{"compound": "In5GaN2P2As2", "space_group": "P1", "method": "PET-MAD-S 1.6 (machine-learned potential)", "G_VRH [GPa]": 38.17, "Hill Young's modulus EH [GPa]": 98.69, "highest Gamma-point phonon wavenumber of the calculated cell [cm^-1]": 507.9, "energy relative to the composition-weighted average of Ga3NPAs and In3NPAs in their Cm forms [meV atom⁻¹]": 31.10, "Poisson's ratio νH in the Hill approximation": 0.293, "Vickers hardness (empirical model) [GPa]": 5.764}
{"compound": "ordered In0.25Al0.75P", "space_group": "Amm2", "system": "at 3 gigapascals", "method": "DSH", "computed lowest direct band-gap energy E_dir [eV]": 2.221}
{"compound": "Zr2Fe2Sn", "space_group": "Cmmm", "method": "PBEsol", "incompressibility [GPa]": 130}
{"compound": "Ir2ZnAl intermetallic", "space_group": "Fm-3m", "method": "PET-OMat-S (machine-learned potential)", "volume [Å^3/atom]": 13.8}
{"compound": "cadmium beryllium zinc sulfide CdBeZn2S4", "space_group": "P3m1", "system": "+6.75% [1-100]/[0001] shear strain", "method": "HSE06", "computed lowest direct band-gap energy E_dir [eV]": 2.913}
{"compound": "Y2HfTiN2O4", "space_group": "C2", "method": "r2SCAN+D3(BJ)", "effective mass of electrons [mₑ]": 0.85}
{"compound": "FeGa2 intermetallic", "space_group": "Fm-3m", "method": "PBEsol", "remark": "not the ground state; doubtful", "mass density [g/cm³]": 7.350, "mean nearest-neighbour (NN) spacing [Å]": 2.429, "a [Å]": 5.609, "Ga-site bond length averaged over the 3 nearest neighbours [Å]": 2.429}
{"compound": "calcium magnesium hydride CaMg2H6", "space_group": "P4/mmm", "system": "(110)-plane biaxial strain: +1.6%", "method": "LDA", "lowest zone-center optical phonon frequency (negative if imaginary) [cm^-1]": 142.7, "ε∞ (isotropic average)": 4.150, "orientationally averaged refractive index in the long-wavelength limit": 2.037}
{"compound": "La2TiInO6", "space_group": "R-3", "method": "WC+U", "net magnetization [μB/atom]": 0.10}
{"compound": "MgHg2S3", "space_group": "Cmc21", "method": "PBEsol", "orientationally averaged effective hole mass (harmonic average) [mₑ]": 0.300, "G_VRH [GPa]": 16.13, "Hill Young's modulus EH [GPa]": 44.33, "Poisson's ratio νH in the Hill approximation": 0.374, "longitudinal wave speed cL in a polycrystal [km s⁻¹]": 3.676}
{"compound": "N", "space_group": "P63/mmc", "system": "+4.5% uniaxial strain along [11-20]", "method": "rev-vdW-DF2", "remark": "without LO-TO splitting", "highest phonon wavenumber at q = 0 (without LO–TO splitting) [cm^-1]": 2366, "experimental value": "unstrained N2 (Pa-3): highest zone-centre phonon = 2328 cm⁻¹ (Raman)"}
{"compound": "copper niobium arsenide Cu2NbAs2", "space_group": "P-3m1", "method": "WC", "D(E) averaged from about 0.2 eV below to about 0.2 eV above EF [states/eV per atom]": 0.610}
{"compound": "WPt5", "space_group": "P-62m", "system": "at 1.5 GPa", "method": "PBEsol", "volume [Å^3/atom]": 15.0}
{"compound": "B4PNSb2", "space_group": "R3m", "method": "HSE06", "ΔHf [eV/atom]": 0.48}
{"compound": "Cu2Sn", "space_group": "P4/nmm", "method": "PBEsol", "D(E) averaged from about 0.2 eV below to about 0.2 eV above EF [states/eV per atom]": 0.318, "direction-averaged ωp [eV]": 8.089, "bare in-plane plasma frequency ωp,ab [eV]": 8.381, "ħω_p,c [eV]": 7.470, "⟨ρλ⟩ (orientational average) [10⁻¹⁶ Ω m²]": 8.252, "basal-plane ρλ [10⁻¹⁶ Ω m²]": 7.713}
{"compound": "VCrIr3Co3 intermetallic", "space_group": "P-6m2", "method": "PBEsol", "remark": "doubtful: two programs disagree under PBEsol", "net magnetization [μB/atom]": 0.03}
{"compound": "KNaLiAlH6", "space_group": "F-43m", "method": "LDA", "orientationally averaged effective hole mass (harmonic average) [mₑ]": 0.558}
{"compound": "Mo2GaC MAX phase", "system": "(0001)-plane biaxial strain: +2%", "method": "TASK", "D(E) averaged from about 0.2 eV below to about 0.2 eV above EF [states/eV per atom]": 0.509}
{"compound": "In4NP3", "space_group": "R3m", "system": "+3% biaxial strain in the (0001) plane", "method": "HSEsol", "remark": "doubtful: the average over energy may be far from the value at the Fermi level itself, and can even change the other way", "D(E) averaged from about 0.2 eV below to about 0.2 eV above EF [states/eV per atom]": 0.029}
{"compound": "CdZn3Te4", "space_group": "P-43m", "system": "on the lattice of PbZn3Te4", "method": "HSE06", "lowest zone-center optical phonon frequency (negative if imaginary) [cm^-1]": 51.97}
{"compound": "gold tin telluride Au2SnTe3", "space_group": "Cmc21", "method": "SCAN+rVV10", "remark": "doubtful: the cells may differ in a second way, such as a distortion that only some of them made, so their differences needn't come from the stated change", "ΔHf [eV/atom]": -0.08}
{"compound": "lithium cadmium thorium telluride Li2CdThTe4", "space_group": "P2/m", "method": "PET-MAD-S 1.6 (machine-learned potential)", "volume [Å^3/atom]": 28.7}
{"compound": "ZnCd3O4", "space_group": "Pmmm", "method": "PBEsol", "volume [Å^3/atom]": 12.1}
{"compound": "Al7P3As4", "space_group": "R3m", "method": "PBEsol", "orientationally averaged effective hole mass (harmonic average) [mₑ]": 0.350, "G_VRH [GPa]": 42.05, "Hill Young's modulus EH [GPa]": 107.0, "elastic tensor component C11 [GPa]": 142.4, "elastic tensor component C12 [GPa]": 50.40}
{"compound": "ordered EuGa0.5Al0.5", "space_group": "R3m", "method": "r2SCAN+D3(BJ)", "remark": "doubtful: it relaxed to a cell whose proportions differ from the given one's by over 8%", "net magnetization [μB/atom]": 3.93}
{"compound": "copper molybdenum bromide Cu2MoBr6", "space_group": "R-3", "method": "r2SCAN", "net magnetization [μB/atom]": 0.22}
{"compound": "MgBeGe2P4", "space_group": "I-4", "system": "(001)-plane biaxial strain: -2.4%", "method": "r2SCANh", "volume [Å^3/atom]": 19.1}
{"compound": "Ti2NiAg intermetallic", "space_group": "P4/mmm", "system": "lattice fixed to that of Sc2NiAg", "method": "HSE12s", "net magnetization [μB/atom]": 0.93}
{"compound": "Zr2SSe2Te", "space_group": "P3m1", "system": "on the lattice of Sn2SSe2Te", "method": "r2SCAN+D3(BJ)", "lowest zone-center optical phonon frequency (negative if imaginary) [cm^-1]": 21.62}
{"compound": "TaW5", "space_group": "Cmmm", "system": "-3.6% uniaxial strain along [001], other dimensions held", "method": "HSE06", "computed Eg [eV]": 0.00}
{"compound": "lead iridium fluoride PbIrF6", "space_group": "R-3", "method": "r2SCAN", "volume [Å^3/atom]": 15.8}
{"compound": "CaLaZnSbO6", "space_group": "Cm", "method": "HSE06", "volume [Å^3/atom]": 12.5}